Calculated properties

Task: estimate the r2SCAN+rVV10, against HSE06's band edges result for substitutional Ti on the Mo site in molybdenum(IV) sulfide (P6₃/mmc) (remark: relaxed again to a volume 9% larger than its try's).
Answer: acceptor ionization energy 0.38 eV and deepest defect transition level, from the nearer of the VBM and CBM 0.61 eV

Task: estimate the r²SCAN result for interstitial N in HfTa₂N (P4/nmm) (remark: sensitive to the k-mesh).
Answer: N–host binding energy for a single guest atom 3.06 eV

Task: estimate the r²SCAN result for Ti3Cu2 (P4/nmm).
Answer: mass density 6.08 g/cm^3, energy relative to competing phases 13 meV per atom, atomization energy per atom 4.48 eV per atom and N(E_F) 0.54 per eV per atom

Experiment gives ZnSnP2 (I-42d) a density of 4.53 g/cm³ (chalcopyrite, from lattice constants).
Q: What does r²SCAN give for chalcopyrite zinc tin phosphide (I-42d)?
A: The mass density is 4.52 g/cm^3, the energy relative to competing phases is -26 meV per atom and the atomization energy per atom is 3.15 eV per atom.

Task: estimate the r²SCAN result for the (001) surface of Ti2GeSi3 (Pmmn).
Answer: surface formation energy 1.44 J/m²

Task: estimate the HSE06 result for Bi₅Fe₂O₁₂ (C2/m).
Answer: calculated band gap 0.00 eV

Measurements on Ba3Fe3NbSi2O14 (P321) find an ordered moment of 4.04 μB (for Fe, 1.5 K, neutron powder diffraction).
Q: What does HSE06 give for Fe-langasite Ba₃Fe₃NbSi₂O₁₄ (remark: the magnetic order is undecided)?
A: The largest local moment is 3.83 μB, the saturation magnetisation μ_0M_s is 0.17 T and the FM stabilisation energy against the most favourable competing order is -17 meV per magnetic atom.

Task: estimate the PBEsol result for the (101) Nb₁₄S₅ surface (Pnma).
Answer: surface formation energy 1.92 J/m²